Task: estimate the r2SCAN+rVV10 result for monoclinic Bi16Ge16IrTe47 (Cm).
Answer: calculated density 6.69 g cm⁻³, energy above the convex hull of competing phases 46 meV per atom, cohesive energy 3.04 eV per atom and total DOS at the Fermi energy 0.15 per eV per atom

Task: estimate the r2SCAN+rVV10 result for tetragonal NiZnGa (P4/nmm).
Answer: calculated bandgap energy 0.00 eV

Task: estimate the r2SCAN+U result for Cr4Sn3Ru(PO4)8 (Cm) (remark: the magnetic order is undecided).
Answer: maximum local magnetic moment 3.00 μB, volume magnetization μ0M 0.29 T, magnitude of the spin polarization at the Fermi level 100 % and E(lowest non-FM order) − E(FM) 1 meV per magnetic atom

Q: What does r2SCAN give for monoclinic Hf4Zr2N5 (C2/m)?
A: The magnetization M is 0.00 μB per atom.

Task: estimate the r2SCAN result for the (001) surface of layered perovskite Sr2MoO4 (I4/mmm).
Answer: workfunction 1.68 eV

Q: What does r2SCAN, for its lowest face give for tetragonal Gd2Pt2Cd (P4/mbm)?
A: The surface energy is 1.06 J/m² and the workfunction ϕ is 3.31 eV.

Q: What does HSE06 give for ε-MoO3?
A: The calculated Eg^dir is 4.23 eV and the calculated fundamental gap including spin–orbit effects is 3.29 eV.
When MoO3 (Pnma) is measured, the band gap is 2.9 eV (crystalline). When MoO3 (orthorhombic alpha-MoO3, Pnma) is measured, the smallest direct gap is 3.2 eV (nanostructure, diffuse reflectance spectroscopy).

Q: What does r2SCAN give for V3Mn4Al (Pmmm)?
A: The average energy of a set of vacancies is 2.13 eV.

Q: What does r2SCAN give for monoclinic Cu2CdGeSe2S2 (C2)?
A: The magnetization M is 0.00 μB per atom.

Q: What does RPBE give for the (111) surface of ZrNi2Rh (P4/mmm) (remark: on (111), with the saddle 0.13 eV below the gas)?
A: The RPBE energy barrier for dissociative chemisorption of H2O(g) is 0.00 eV.

Q: What does r2SCAN give for orthorhombic FeCo2Pb3 (Pmma)?
A: The incompressibility is 73 GPa.

Task: estimate the r2SCANh result for monoclinic CoIn7Ga8Al16O48 (C2) (remark: the magnetic order is undecided).
Answer: magnetization M 0.05 μB per atom

Q: What does r2SCAN+rVV10 give for the (101) face of monoclinic Sc4TaN5 (C2/m)?
A: The surface energy γ is 1.77 J/m².

Task: estimate the r2SCAN result for tetragonal Sm5Ir3 (P4/ncc).
Answer: atomic volume 24.8 Å3/atom

Task: estimate the r2SCAN result for cubic Mn3Ni9In3Al (Pm-3m).
Answer: calculated density 8.49 g cm⁻³, energy above the convex hull of competing phases 78 meV per atom, cohesive energy 4.12 eV per atom and total DOS at the Fermi energy 0.70 per eV per atom

Task: estimate the r2SCAN result for the (11-21) surface of RaSi4O9 (P321).
Answer: surface energy γ 1.13 J/m²